r²SCAN+SOC run on SrAgIn₂Sn (space group I4mm) finished: atomic volume = 27.0 Å³/atom
r²SCAN run on hcp silver finished: atomic volume = 17.3 Å³/atom; vs experiment: volume = 17.81 Å³/atom (diffraction)
SevenNet-l3i5 (machine-learned potential) run on HfTiFe₈Zn₂ (space group P-4m2), (1+1) SL finished: atomic volume = 12.6 Å³/atom
r²SCAN run on SrSnN₂ (space group I-42d) finished: atomic volume = 17.1 Å³/atom
MACE-MPA-0 (machine-learned potential) run on LaYIr₂AlGa₂ (space group Cm), (2+2) SL finished: atomic volume = 20.0 Å³/atom
GGA-PBEsol run on Sr2SiGeO6 (space group P4/mmm), 1 + 1 superlattice finished: atomic volume = 10.4 Å³/atom
GGA-PBEsol run on Cs₂BiSbTe₄ (space group Pm), (1+1) SL finished: atomic volume = 39.0 Å³/atom
PET-OMAD-S (machine-learned potential) run on ReAlSi (space group P4/nmm) finished: atomic volume = 13.5 Å³/atom
GGA-PBEsol run on SnSi₄C (space group Cm) finished: atomic volume = 17.9 Å³/atom
HSE06+D3 run on In2H2SeS (space group P-1), 2 + 2 superlattice finished: atomic volume = 23.9 Å³/atom
GGA-PBEsol run on TaNbAu₆Zn₄ (space group P4/mmm), (1+1) SL finished: atomic volume = 15.9 Å³/atom
MACE-MPA-0 (machine-learned potential) run on MnFe₃Co₃Pt (space group Pmm2), (1+1) SL finished: atomic volume = 12.3 Å³/atom